* V5Si3 in I4/mcm: vdW-DF2 formation energy -0.33 eV per atom; vs lab value: formation enthalpy = -110.5 kcal/mol (298 K)
* α-sodium trioxovanadate(V) in C2/c: MS2 formation energy -2.36 eV per atom; vs lab value: formation enthalpy = -1151 kJ/mol (298 K)
* Nb5Ga3 in I4/mcm: revPBE+D3 formation energy -0.38 eV per atom; vs lab value: formation enthalpy = -212 kJ/mol (give or take 0.018, by direct synthesis calorimetry)
* L21 Ru₂TiGe: r²SCANh formation energy -0.90 eV per atom
* B2 IrAl in Pm3̄m: vdW-DF3-opt2 formation energy -0.93 eV per atom; vs lab value: formation enthalpy = -185.5 kJ/mol, or -0.9613 eV/atom (powder, direct synthesis calorimetry)
* α-manganese arsenide in P6₃/mmc: AM05 formation energy -0.22 eV per atom; vs lab value: formation enthalpy = -59 kJ/mol, or -0.306 eV/atom (single crystal, 298.15 K)
* LiBH4 in Pnma: RPBE (remark: it relaxed far from the starting structure) formation energy -0.30 eV per atom; vs lab value: formation enthalpy = -190.8 kJ/mol (298 K)
* Mg₂Pb (magnesium plumbide) in Fm3̄m: B3LYP formation energy -0.27 eV per atom; vs lab value: formation enthalpy = -52.72 kJ/mol (antifluorite, 300 K)
* MnNi intermetallic in P4/mmm: vdW-DF3-opt2 formation energy -0.16 eV per atom
* Heusler Ru₂TiSn in Fm3̄m: r²SCAN+D3 formation energy -0.68 eV per atom
* rhombohedral titanium(III) fluoride: vdW-DF-cx formation energy -3.38 eV per atom; vs lab value: formation enthalpy = -335.2 kcal/mol (298 K)
* rutile FeF2 in P42/mnm: MS2 formation energy -2.04 eV per atom; vs lab value: formation enthalpy = -711.3 kJ/mol (298 K)